Compound & Space group & Case & Theory & Remark & Result & experiment \\
\hline
Pt$_{6}$FeCr & P4/mmm & - & MS-PBEl & - & net moment 0.93 μB per atom & - \\
Ag$_{3}$K$_{2}$RbSb$_{2}$ & R$\bar{3}$m & neutral K vacancy, 32-atom cell & mBEEF & - & calculated widest gap near the Fermi level 1.452 eV; calculated gap between filled and empty levels 0.000 eV & - \\
Ag$_{4}$CaBa$_{3}$Se$_{2}$Te$_{2}$F$_{4}$ & I4mm & - & DFT-HSE06 & - & energy of formation -2.15 eV per atom & - \\
AlInScY & F$\bar{4}$3m & (1 1 0) facet, 10.0 Å film & DFT-r2SCAN & - & surface energy 1.05 J/m² & - \\
Ga$_{6}$Sc$_{5}$YO$_{18}$ & P3 & - & DFT-PBEsol & - & volume 11.1 Å³ per atom & - \\
Sr2Pd3Ge & R-3m & neutral Sr vacancy, 24-atom cell & MVS & - & density of states within about 0.4 eV of the Fermi level 0.296 states/eV per atom & - \\
Nb$_{3}$B$_{2}$ & P4/mbm & (1 0 1) facet, 4.3 Å film & r²SCAN+SOC & doubtful: it includes the strain energy of another functional's geometry & surface energy 3.40 J/m² & - \\
scheelite-type CaMoO4 & I41/a & Pt substituting for Mo, 1 in 4 & DFT-HSE06 & doubtful & calculated widest gap near the Fermi level 1.699 eV & undoped CaMoO4 (I41/a): band gap 4.76 eV (single crystal, optical absorption edge) \\
ULi$_{3}$O$_{4}$ & I4/mmm & - & DFT-PBEsol & - & lattice constant a 4.442 Å; lattice constant c 8.377 Å & - \\
Rh$_{2}$IrV & P4/mmm & neutral C interstitial defect, 32-atom cell, from the pure elements & SevenNet-l3i5 (machine-learned potential) & - & defect formation energy 1.71 eV & - \\
Al$_{3}$In$_{4}$Sb$_{7}$ & Cm & neutral Al vacancy (site 3 of 3), 42-atom cell & DFT-HSE06 & - & calculated gap between filled and empty levels 0.000 eV & - \\
Pd8SnSb2 & C2/m & (100) surface, 13.8 Å film & DFT-PBEsol & - & surface energy 1.10 J/m² & - \\
CoIr$_{2}$V & P4/mmm & neutral Ir-on-vanadium antisite, 32-atom cell & DFT-r2SCAN & - & density of states within about 0.4 eV of the Fermi level 0.760 states/eV per atom & - \\
NbNiGe & Pnma & (010) surface, 3.7 Å film & DFT-PBEsol & - & calculated band gap 0.00 eV & - \\
Ag$_{4}$Zr & Immm & (0 0 1) facet, 14.5 Å film & DFT-PBEsol & - & density of states within about 0.2 eV of the Fermi level 0.467 states/eV per atom & - \\
YPdGa2 & Cmcm & (010) surface, 5.0 Å film & vdW-DF2 & doubtful: it includes the strain energy of another functional's geometry & surface energy 0.91 J/m² & - \\
In$_{2}$CuPt$_{9}$ & P4/mmm & - & DFT-r2SCAN & - & reflectance at 589 nm 67.35 %; refractive index at 589 nm 2.945; extinction coefficient at 589 nm 4.530; refractive index at 193 nm 1.710; extinction coefficient at 193 nm 1.689 & - \\
NiIrY$_{2}$ & P2$_{1}$/m & - & PET-OMat-S (machine-learned potential) & - & shear modulus (Hill average) 30.82 GPa; Young's modulus (Hill average) 83.00 GPa; Poisson's ratio (Hill average) 0.346; longitudinal speed of sound in a polycrystal 3.933 km/s; transverse speed of sound in a polycrystal 1.907 km/s; elastic Debye temperature 231.3 K & - \\
Al$_{3}$In$_{3}$P$_{5}$As & P1 & In-site Si (site 2 of 3), 1 in 6 & DFT-HSE06 & doubtful & calculated widest gap near the Fermi level 1.530 eV; net spin moment of the cell 0.000 μB; largest spin moment on one atom 0.000 μB & - \\
CmO & Fm-3m & - & HSEsol & not the ground state & largest spin moment on one atom 6.438 μB & - \\
Ni$_{3}$Pd$_{2}$Co$_{2}$ & Imm2 & (1 1 0) facet, 10.4 Å film & r²SCAN+rVV10 & doubtful: it includes the strain energy of another functional's geometry & surface energy 2.12 J/m² & - \\
AuPd$_{2}$Fe & P4/mmm & (1 1 0) facet, 5.9 Å film & DFT-r2SCAN & - & work function 4.82 eV & - \\
W$_{2}$TiHfO$_{8}$ & Cm & - & DFT-r2SCAN & - & energy of formation -2.63 eV per atom & - \\
Si$_{7}$C$_{3}$Ge$_{4}$ & P1 & Si-site Ga (site 6 of 7), 1 in 14 & mBEEF & - & density of states within about 0.4 eV of the Fermi level 0.074 states/eV per atom & - \\